| Formula | Space group | System | Theory | Remark | Result | experiment |
|---|---|---|---|---|---|---|
| ordered AlAs0.75P0.25 | #6 | - | GGA-PBE | - | calculated energy gap 0.28 eV | - |
| LiCuHf2Se5 | #63 | - | GGA-PBE | doubtful | harmonic average of the effective mass of holes over crystal directions 0.403 mₑ | - |
| ordered In0.8Al0.2As | #160 | (11-20) facet, 8.5 Å film | GGA-PBEsol | - | calculated energy gap 1.01 eV | - |
| CuAlH4 | #65 | - | WC | - | calculated energy gap 0.00 eV | - |
| W | - | (110) facet, 8.9 Å film | GGA-PBEsol | - | surface energy σ 3.59 J/m² | W (Im-3m): mean surface energy 2.8 J/m² (solid-vapor surface) |
| CdPbSSe | #160 | Zn_Cd center, 1 in 7 | GGA-PBEsol | - | length of lattice vector a 4.048 Å; c lattice constant 19.85 Å; average distance from the dopant site to its 6 nearest neighbors 2.653 Å; relative change in volume per atom -1.253 % | - |
| ordered In0.5Ga0.5P0.5As0.5 | #1 | neutral As_In center (next to 3 As and 1 P), 24-atom cell, from the pure elements | PET-OMat-S (machine-learned potential) | - | formation energy 1.44 eV | - |
| wurtzite ZnS | #186 | (11-20) facet, 5.8 Å film | PW91+U | - | calculated smallest direct gap 3.013 eV | bulk ZnS (2H, P63mc): band gap 3.91 eV (2 K, gap at Gamma) |
| monoclinic ZnWO4 | - | - | GGA-PBEsol | - | atomic volume 11.0 Å3/atom | volume 11.07 Å³/atom (293 K, diffraction) |
| HfN | #194 | neutral V_N center, 36-atom cell | GGA-PBEsol | - | average DOS within approximately ±0.4 eV of the Fermi level 0.260 states/eV per atom | - |
| ordered WSe1.25S0.75 | #8 | Bi_S center (site 1 of 3), 1 in 6 | PBE+D3(BJ) | - | length of lattice vector a 26.63 Å; unit-cell edge length b 3.241 Å; c lattice constant 5.602 Å; average distance from the dopant site to its 3 nearest neighbors 2.870 Å; relative change in volume per atom 3.558 % | - |
| ordered In0.25Ga0.25Al0.5N | #6 | neutral V_In center, 32-atom cell | HSE06@PBE | - | calculated maximum bandgap in the neighbourhood of the Fermi energy 1.214 eV; calculated ε(lowest unoccupied) − ε(highest occupied) 0.498 eV; net spin magnetic moment per cell 3 μB; largest on-site spin moment 0.233 μB | - |
| Li5TiP3 | #2 | neutral V_Ti center, 36-atom cell | MS2 | doubtful: the moment doesn't fit the electron count, so bands are partly filled on this k-mesh | net spin magnetic moment per cell 2.215 μB; largest on-site spin moment 0.480 μB | - |
| MgZrRuIn | #99 | (110) facet, 9.3 Å film | GGA-PBEsol | - | average nearest-neighbor distance 2.731 Å; film thickness (nucleus to nucleus) 7.224 Å; minimum interatomic distance 2.509 Å | - |
| A15 V3Si | #223 | - | r2SCAN+rVV10 | doubtful | average DOS within approximately ±0.4 eV of the Fermi level 1.102 states/eV per atom | - |
| Cr2O3 | R-3c | neutral Cr interstitial, 40-atom cell, Cr-rich | PW91 | doubtful: it includes the strain energy of another functional's geometry | formation energy 4.65 eV | - |
| BiSb3Se3Te3 | #8 | P_Se center (next to 3 Bi and 3 Sb), 1 in 9 | HSE06+D3(BJ) | - | calculated ε(lowest unoccupied) − ε(highest occupied) 0.000 eV | - |
| Nb3Te4 | P63/m | (0001) surface, 7.2 Å film | GGA-PBEsol | - | work function 4.41 eV | - |
| GeSi2N4 | #160 | - | PET-OMat-S (machine-learned potential) | - | atomic volume 9.0 Å3/atom | - |
| TiTaSi4 | #22 | Mo_Ti center, 1 in 6 | r2SCAN+D3(BJ)-ATM | doubtful: it includes the strain energy of another functional's geometry | substitution energy 0.77 eV | - |
| Cd3S2Se | P3m1 | (11-20) surface, 6.4 Å film | rev-vdW-DF2 | - | EA 4.46 eV | - |
| Cu2As | #129 | (001) facet, 5.9 Å film | DFT-LDA | doubtful: it includes the strain energy of another functional's geometry | surface energy σ 0.94 J/m² | - |
| B1 LiH | - | Na_Li center, 1 in 27 | HSE | - | calculated maximum bandgap in the neighbourhood of the Fermi energy 4.116 eV; calculated ε(lowest unoccupied) − ε(highest occupied) 4.116 eV | - |
| InGa2Al3N6 | Cm | neutral Al vacancy (site 1 of 3), 36-atom cell | GGA-PBE | - | net spin magnetic moment per cell 3.001 μB; largest on-site spin moment 0.439 μB | - |